Simulation summary

With r2SCAN meta-GGA, we obtain for MoV3 [Fm-3m] a theoretical E_gap of 0.0 eV.
Calculations on Ca2Au3 [P-3m1] with HISS yield a lowest optical-branch frequency at the BZ center (negative for an imaginary mode) of 31.44 cm-1.
Experimentally, WC (P-6m2) has a volume of 10.32 Å³/atom (diffraction). With r2SCAN meta-GGA, we obtain for hexagonal tungsten carbide an atomic volume of 10 Å^3/atom.
Calculations on AsB2In2P3 [Pm] with r2SCAN meta-GGA yield a formation enthalpy of 0.0 eV/atom.
With r2SCAN+D4, we obtain for Mg2Hg2Se3Te [P3m1] (+1% biaxial strain in the (0001) plane) an atomic volume of 30 Å^3/atom.
Calculations on Rh3Ru [Pm-3m] with PET-OMat-S (machine-learned potential) yield an atomic volume of 14 Å^3/atom.
Calculations on InAl3P2SbAs [Amm2] with GFN1-xTB (tight binding) yield an atomic volume of 23 Å^3/atom.
With r2SCAN meta-GGA, we obtain for c-boron nitride (-0.5% strain applied along the [111] axis) a strain energy per atom of 0.525 meV per atom and a uniaxial stress (tension positive) of -5.086 GPa.
With PBEsol+DMFT, we obtain for Fe5Mn3 [R32] a maximum long-time d-shell magnetic moment in the paramagnetic phase of 3.242 μ_B and a largest instantaneous d-shell moment m_inst of 3.489 μ_B.
Calculations on Ga2S2Se [Cc] (-1% isotropic strain within the (001) plane) with rSCAN yield an atomic volume of 23 Å^3/atom.
With r2SCAN+D3(BJ)-ATM, we obtain for CN4Si2 [Aea2] (+1.5% shear, axes [001] and [100]) a lowest optical-branch frequency at the BZ center (negative for an imaginary mode) of 96.06 cm-1, a mean clamped-ion dielectric constant of 3.349 and a long-wavelength index of refraction (isotropic average) of 1.830.
Calculations on Cd3PbSeTe3 [R3m] with DFT (PBEsol) yield a theoretical E_gap of 0.7 eV.